Calculations on SiBr2 in P-1 with r2SCAN+D4 yield a mean atomic volume of 29.5 Å3/atom. Experiment gives SiBr2 (C2/c) a volume of 34.42 Å³/atom (250 K, diffraction).
With GGA-PBE, we obtain for DyIr₂Si in I4₁/amd a mean atomic volume of 18.0 Å3/atom.
Calculations on sodium hexafluorocobaltate(III) in R3̄ (spin-restricted) with r2SCAN+U yield a mean atomic volume of 12.6 Å3/atom.
Calculations on ZrNb₂I₆ in P1̄ with r2SCAN+D4 yield a mean atomic volume of 34.4 Å3/atom.
Calculations on rock-salt lanthanum nitride in Fm3̄m with GGA-PBE yield a mean atomic volume of 18.7 Å3/atom. As measured, it has a volume of 18.30 Å³/atom (diffraction).
Calculations on Cs₂TlAsCl₆ in Fm3̄m with r²SCAN yield a mean atomic volume of 33.2 Å3/atom.
Calculations on NaFeS2 in P1 with r²SCAN yield a mean atomic volume of 22.3 Å3/atom. In the lab, NaFeS2 (I222) shows a volume of 22.84 Å³/atom (diffraction).
With GGA-PBE, we obtain for A15 V₃Pd in Pm3̄n a mean atomic volume of 13.9 Å3/atom. In the lab, it shows a volume of 14.07 Å³/atom (diffraction).
With r2SCAN+D4, we obtain for C₅H₆OS₂ in P2₁ a mean atomic volume of 11.8 Å3/atom.
Calculations on LaAlSi in I4̄m2 with r²SCAN yield a mean atomic volume of 23.0 Å3/atom.
Calculations on AgCd2GaS4 in Pmn21 with GGA-PBE yield a mean atomic volume of 24.1 Å3/atom. When AgCd2GaS4 (Pmn21) is measured, the volume is 23.30 Å³/atom (293 K, diffraction).
With GGA-PBE, we obtain for YbNiH in Cmcm a mean atomic volume of 14.2 Å3/atom.
With r²SCAN, we obtain for YbH3 in Fm-3m a mean atomic volume of 8.1 Å3/atom.
With HSEsol, we obtain for RbLuHfO4 in P21/c a mean atomic volume of 13.9 Å3/atom.
Calculations on Fr₄SnPo₂Se in Cmc2₁ with r2SCAN+rVV10 yield a mean atomic volume of 53.3 Å3/atom.
Calculations on Lu₄(CN₂)₃Cl₆ in P1 with GGA-PBE yield a mean atomic volume of 22.7 Å3/atom.